First-principles data

We ran r²SCAN on HfCoGa₅ (space group P4/mmm) and found that its atomic volume is 15.7 Å3/atom.
When In₃GaTe₄ (space group Cmcm) is calculated with r²SCAN (remark: doubtful: the gap is so narrow that the bands may be inverted), the directionally averaged hole effective mass (harmonic mean) is 0.398 m0.
When InBNP (space group Pmc2₁) is calculated with r²SCAN, the crystallographic density Dx is 5.130 g/cc, the mean nearest-neighbor separation is 1.847 Å, the length of lattice vector a is 3.399 Å, the unit-cell parameter b is 6.230 Å, the unit-cell parameter c is 5.216 Å and the ⟨d⟩ from the In site to its 2 NNs is 2.210 Å.
When ScZrRuPt (space group F-43m) ((001) plane strained biaxially by +1%) is calculated with SOGGA (remark: without LO-TO splitting), the ω_max(Γ) is 266 cm^-1.
We ran r²SCAN on NaGaSiO₄ (space group I-4) and found that its crystallographic density Dx is 3.256 g/cc, its mean nearest-neighbor separation is 1.766 Å, its length of lattice vector a is 4.958 Å, its unit-cell parameter c is 7.668 Å and its ⟨d⟩ from the Si site to its 4 NNs is 1.633 Å.
When CsRbPtH₂ (space group R3m) is calculated with r²SCAN, the softest optical mode frequency at q = 0 (negative if unstable) is 51.36 cm^-1, the mean electronic dielectric constant ε∞ is 3.172, the long-wavelength index of refraction (isotropic average) is 1.781 and the ne − no is -0.089.
We ran r²SCAN on AlGaTe₃ (space group Cc) and found that its atomic volume is 32.5 Å3/atom.
When AgAlSe2 (I-42d) is measured, the band gap is 2.55 eV. When AgAlSe2 (space group R-3m) is calculated with HSE06, the calculated E_gap is 1.80 eV.
We ran HSE06 on FeAuF₆ (space group R-3) (remark: without LO-TO splitting) and found that its ω_max(Γ) is 586 cm^-1.
When InGa₃P₃As (space group P3m1) is calculated with PBEsol (remark: doubtful), the lattice contribution to the c-axis thermal conductivity at 300 K is 25.38 W m-1 K-1.
When Ni₂MnCu (space group C2/c) is calculated with HSE06 (remark: not the ground state), the calculated E_gap is 0.00 eV.
We ran PET-OMat-S (machine-learned potential) on Ni₄MgIn₅Sn₂ (space group P-42m) and found that its atomic volume is 20.0 Å3/atom.
We ran PET-OMAD-S (machine-learned potential) on Sc2AlN3 (space group P-3m1) and found that its c44 is 137.5 GPa, its ν (Hill average) is 0.226, its polycrystalline longitudinal elastic wave velocity vl is 9.853 km/s, its isotropic aggregate VS is 5.859 km/s and its Debye characteristic temperature from elastic data is 890.7 K.
When BaSeCl (space group Immm) is calculated with PBEsol (remark: doubtful), the directionally averaged hole effective mass (harmonic mean) is 1.531 m0.
We ran r²SCAN on LiCaRuGa₃ (space group R3m) (remark: without LO-TO splitting) and found that its ω_max(Γ) is 347 cm^-1.
When Ta₂Pb (space group Cmcm) is calculated with optB88-vdW (remark: doubtful: it includes the strain energy of another functional's geometry), the E_f is 0.51 eV per atom.